First-principles data

- rhombohedral La4Te3S in R-3m, #166: DFT-LDA cell volume per atom 29.8 Å³/atom
- monoclinic KGdCuO3 in C2/m, #12: r2SCAN+U compression modulus 89 GPa
- Ca3Ga2Ge4O14 in C2, temperature: 300: GGA-PBEsol largest eigenvalue of the κl tensor at 300 K (Peierls–Boltzmann equation, DFT-PBEsol) 1.41 W/m-K, directionally averaged isotopically pure lattice thermal conductivity κ_lat at 300 K from the Boltzmann transport equation with the PBEsol functional 1.21 W/m-K, τ_4ph⁻¹/τ_tot⁻¹ of heat-carrying modes (300 K, BTE, PBEsol) 28.8 %, phonon mean free path at 50% cumulative lattice thermal conductivity at 300 K (BTE, PBEsol) 1.2 nm, PBEsol lattice thermal conductivity κa at T = 300 K from the Peierls–Boltzmann equation 1.15 W/m-K, κph,b (300 K, PBEsol BTE) 1.07 W/m-K
- monoclinic BaSiP2 in C2/c, #15: r²SCAN mass per unit volume 3.80 g/cm3, E_hull (compound itself excluded from the hull) -16 meV atom⁻¹, E_coh 4.25 eV per atom
- tetragonal Y4Ga2O in I4/mmm, #139: HSE calculated band gap Eg 0.00 eV
- orthorhombic Bi2Se3 (bismuth triselenide) in Pnma, #62: strained cells' levels (r2SCAN, without spin-orbit coupling) hole deformation potential 1.9 eV
- La4Se7S in P1: an optimally tuned hybrid (PBE-based, with a spin-orbit correction) calculated difference between the minimum direct gap and the fundamental gap with the optimally tuned hybrid functional 0.76 eV
- monoclinic MgTi4N5 in C2/m, #12: r²SCAN room-temperature resistivity 38.5 μΩ cm
- T′-praseodymium cuprate in I4/mmm, #139: r2SCAN+U compression modulus 145 GPa; vs experiment: bulk modulus = 160 GPa (powder, 300 K, X-ray diffraction under pressure)
- tetragonal Mn2Pd9Sb in P4/mmm, #123, (1 1 3) surface plane: r²SCAN surface energy σ 1.35 J/m²
- orthorhombic TaCoP in Pnma, #62: G0W0 from PBEsol inelastic lifetime τ of 2 eV electrons from PBEsol-based G0W0 6.1 fs, hot-electron inelastic scattering length at 2 eV by G0W0 starting from PBEsol 1.5 nm, hot-electron inelastic scattering length at 5 eV by G0W0 starting from PBEsol 0.7 nm, τh at 2 eV (G₀W₀, PBEsol starting point) 4.1 fs, hole IMFP at 2 eV from PBEsol-based G0W0 0.6 nm
- trigonal AlSiCN in P3m1, #156: r2SCAN+rVV10 maximum directional lattice thermal conductivity at 300 K from the Boltzmann transport equation with r2SCAN 345.18 W/m-K